Computed values

We ran r2SCAN on TaWSe4 (No. 59) (remark: doubtful: it includes the strain energy of another functional's geometry) and found that its formation energy is -0.7 eV/atom.

We ran PBE on cubic cadmium monosulfide (No. 216) and found that its lattice constant a is 5.933 Å, its density is 4.596 g/cm³, its mean distance to the nearest neighbour is 2.569 Å and its mean distance from Cd to its 4 nearest neighbours is 2.569 Å. In the lab, it shows a = 5.825 Å (zincblende, 298 K) and a density of 4.82 g/cm³ (cubic).

When a (010) slab of In3AuSn (No. 8) (7.0 Å film) is calculated with PBEsol, the computed band gap is 0.0 eV.

When Na4MnNiCl8 (No. 10) is calculated with PET-OMat-S (machine-learned potential), the formation energy is -1.5 eV/atom.

We ran LDA on Ba (Fm-3m) and found that its density of states within about 0.2 eV of the Fermi level is 1.653 states/eV per atom and its mean Fermi velocity is 3.394 10⁵ m/s.

We ran LDA on NiAgCu2 (P-3m1) and found that its density of states within about 0.2 eV of the Fermi level is 0.579 states/eV per atom and its mean Fermi velocity is 5.073 10⁵ m/s.

When aluminium tetraoxycarbide (No. 36) is calculated with PBEsol, the lattice constant a is 5.762 Å, the lattice constant b is 8.551 Å, the lattice constant c is 9.122 Å, the density is 2.718 g/cm³, the mean distance to the nearest neighbour is 1.806 Å and the mean distance from Al to its 4 nearest neighbours is 1.843 Å. In experiments on it, a = 5.76, b = 8.537, c = 9.121 Å (diffraction, on the paper's own axes).

We ran HSEsol on the (001) surface of rock-salt ZnO (Fm-3m) (6.4 Å film) and found that its computed band gap is 2.3 eV. Measurements on ZnO (phase not stated) find a band gap of 3.4 eV (intrinsic, undoped).

We ran PW91 on Zn substituting for Na (11-fold site) in hexagonal Na3Sb (P63/mmc) (1 in 18) and found that its substitution energy is 1.5 eV.

When a (10-10) film of Ag (about 10 Å thick, with Au for the outermost Ag) is calculated with PW91, the density of states within about 0.2 eV of the Fermi level is 0.299 states/eV per atom.

We ran PET-OMat-S (machine-learned potential) on the (001) surface of MoPt2 (Immm) (16.5 Å film) and found that its surface energy is 2.1 J/m2.

When Fe3Ru (No. 221) is calculated with PBEsol (remark: doubtful), the volume is 11 Å³/atom.